Within PBE, ZrTiO4 (Pmn21) (-1.5% biaxial strain in the (001) plane) is found to have a volume of 12 Å³ per atom.
Within revPBE+D3(BJ), trigonal GaAl2As3 (gallium aluminum arsenide) (P3m1) (+1.5% (0001) biaxial strain) is found to have a volume of 23 Å³ per atom.
Mn2STe (P-6m2) was studied in PET-OMat-S (machine-learned potential), where its volume equals 19 Å³ per atom.
LaCuOSe (P4/nmm) was studied in PET-MAD-S 1.6 (machine-learned potential), where its volume equals 18 Å³ per atom. Experimentally, it has a volume of 18.19 Å³/atom (diffraction).
rhombohedral ordered Mg0.5Zn0.5GeO3 (R3) (-2.4% uniaxial deformation along [11-20]) was studied in PBEsol, where its volume equals 10 Å³ per atom.
Within PET-MAD-S 1.6 (machine-learned potential), trigonal In3Al3PSb5 (P3m1) is found to have a volume of 31 Å³ per atom.
hexagonal Be-Al compound BeAl (P-6m2) (at 4 gigapascals) was studied in PBE, where its volume equals 12 Å³ per atom.
Within PET-OMAD-S (machine-learned potential), cubic ScF3 (scandium fluoride) (Fm-3m) is found to have a volume of 9 Å³ per atom. As measured, ScF3 (Pm-3m) has a volume of 16.15 Å³/atom (300 K, diffraction).
rhombohedral ordered LiCl0.5I0.5 (R-3m) (-3.6% (10-10) biaxial strain) was studied in PBE, where its volume equals 22 Å³ per atom.
Within PET-MAD-S 1.6 (machine-learned potential), α-PbO2-type SnO2 is found to have a volume of 12 Å³ per atom. As measured, SnO2 (P42/mnm) has a volume of 11.91 Å³/atom (diffraction).
PrN (Fm-3m) was studied in r²SCAN, where its volume equals 17 Å³ per atom. Experimentally, PrN (Fm-3m) has a volume of 16.93 Å³/atom (diffraction).
Within r²SCAN, shandite Ni3Pb2S2 is found to have a volume of 18 Å³ per atom. As measured, it has a volume of 17.51 Å³/atom (diffraction).